According to hybrid DFT (HSE06), strontium metatantalate (Pbam) has a calculated lowest direct bandgap of 5.20 eV. Experimentally, SrTa2O6 (orthorhombic, Pnma) has a band gap of 4.4 eV.
At the hybrid DFT (HSE06) level, rock-salt barium sulphide (Fm-3m) shows a calculated lowest direct bandgap of 3.27 eV, a bandgap calculated with spin–orbit coupling (SOC) of 3.08 eV, a crystallographic density Dx of 4.27 g/cm3 and a decomposition energy (negative if stable) of -324 meV/atom. Experiment gives BaS (Fm-3m) a smallest direct gap of 3.94 eV (NaCl type, single crystal, 2 K, direct gap at X point), a band gap of 3.78 eV (rock salt, indirect) and a density of 4.3 g/cm³ (cubic, 293 K).
At the hybrid DFT (HSE06) level, Ba5Sb2O2 (P4/mmm) shows a calculated lowest direct bandgap of 0.88 eV, a bandgap calculated with spin–orbit coupling (SOC) of 0.69 eV, a crystallographic density Dx of 5.30 g/cm3 and a decomposition energy (negative if stable) of 35 meV/atom.
According to hybrid DFT (HSE06), Li2PbGeS4 (I-42m) has a calculated lowest direct bandgap of 3.08 eV and a bandgap calculated with spin–orbit coupling (SOC) of 2.15 eV. As measured, it has a band gap of 2.41 eV.
At the hybrid DFT (HSE06) level, CsAgCO3 (Ibca) shows a calculated lowest direct bandgap of 3.98 eV and a bandgap calculated with spin–orbit coupling (SOC) of 3.97 eV.
At the hybrid DFT (HSE06) level, La2SiO5 (P21/c) shows a calculated lowest direct bandgap of 6.30 eV.
At the hybrid DFT (HSE06) level, neodymium orthotantalate (C2/c) (remark: 4f levels left out) shows a calculated lowest direct bandgap of 5.85 eV and a bandgap calculated with spin–orbit coupling (SOC) of 5.64 eV.
At the hybrid DFT (HSE06) level, tin(II) sulfate (Pnma) shows a calculated lowest direct bandgap of 5.42 eV and a bandgap calculated with spin–orbit coupling (SOC) of 5.23 eV.